Simulation summary

orthorhombic Ag₂BaSiSe₄ (I222) by r²SCAN+rVV10 => volume 25.8 Å³/atom
hexagonal Re₃Ba₅O₁₅Br (P6₃cm) by r2SCAN meta-GGA => volume 17.1 Å³/atom; vs measured: volume 16.90 Å³/atom (diffraction)